Task: estimate the vdW-DF result for YMn2GeSi [I4mm].
Answer: DOS near EF (about ±0.2 eV) 0.633 states/eV per atom, spin polarization near the Fermi level -31.32 % and maximum atom-resolved spin moment 2.097 μB

Task: estimate the DFT-PBEsol result for CaRuIrSi2 [I-4m2].
Answer: ΔHf -0.87 eV/atom

Experimentally, Nb3Sn (Pm-3n) has a volume of 18.64 Å³/atom (diffraction).
Q: What does DFT (LDA) give for A15 Nb3Sn [Pm-3n]?
A: The volume per atom is 17.9 Å^3/atom.

Q: What does hybrid DFT (HSE06) give for InGaAl2Sb4 [Cm]?
A: The calculated band gap Eg is 1.04 eV.

Q: What does HLE17 give for tetragonal InAl2BN4 [P-42m] (at 5 GPa)?
A: The calculated band gap Eg is 2.58 eV.

Task: estimate the DFT (r2SCAN) result for tetragonal LiBaScSb2 [I-4m2].
Answer: reciprocal of the direction-averaged inverse hole effective mass 0.454 m0

Q: What does DFT (r2SCAN) give for LuCoIrGe2 [I-4m2]?
A: The lowest zone-center optical phonon frequency (negative if imaginary) is 92.43 cm^-1.

Q: What does DFT-PBEsol give for monoclinic ordered In0.25Ga0.75P0.5As0.5 [Pm] (on the lattice of InGa3P2Sb2)?
A: The lowest zone-center optical phonon frequency (negative if imaginary) is 52.19 cm^-1.

Task: estimate the hybrid DFT (HSE06) result for trigonal ordered CGe0.5Si4.5 [P3m1] (remark: without LO-TO splitting).
Answer: top zone-centre optical mode 756 cm^-1

Task: estimate the hybrid DFT (HSE06) result for rhombohedral In3Al2P2Bi3 [R3m].
Answer: DOS near EF (about ±0.2 eV) 0.044 states/eV per atom

Q: What does DFT-PBEsol give for trigonal TiNb2Al9 [P-3m1]?
A: The volume per atom is 15.5 Å^3/atom.

Task: estimate the GFN1-xTB (tight binding) result for Si3GeSn2 [P3m1] (-2.25% biaxial strain in the (0001) plane, other dimensions held).
Answer: E_strain 13.29 meV/atom and average in-plane stress (tensile positive) -3.799 GPa